MgYSn2 in P4/mmm
functional: rVV10
density of states within about 0.2 eV of the Fermi energy: 0.480 states/eV per atom
mean Fermi speed: 7.010 10⁵ m/s

SrYNO in P4/mmm, #123, on the lattice of CaYNO
functional: SCAN
calculated smallest direct gap: 0.522 eV

ordered Rb₀.₂₅Li₁.₇₅O in P4̄3m, #215
functional: r2SCAN meta-GGA
conduction-band effective mass: 0.61 mₑ

ordered Mg₀.₂₅Zn₀.₇₅Te in P4̄m2, #115
functional: HSE06 hybrid DFT
calculated E_gap: 2.32 eV
experimental value: Mg0.25Zn0.75Te (alloy, F-43m): band gap 2.4 eV (UV-vis-NIR transmittance)

Lu₃GaC in Pm3̄m, #221
functional: GGA-PBEsol
lowest optical phonon frequency at Γ (imaginary shown as negative): 73.90 cm⁻¹

ordered Mg₀.₆Zn₀.₄Se in I4̄m2, #119
functional: PBEsol+D3
cell volume per atom: 24.4 A^3/atom

ordered GaAs₀.₂₅P₀.₂₅Sb₀.₅ in I4̄, #82, +1% uniaxial strain along [100]
functional: HSE06 hybrid DFT
calculated E_gap: 1.18 eV

Sr₄Pt in P2/m, #10
functional: MS-B86bl
cell volume per atom: 48.1 A^3/atom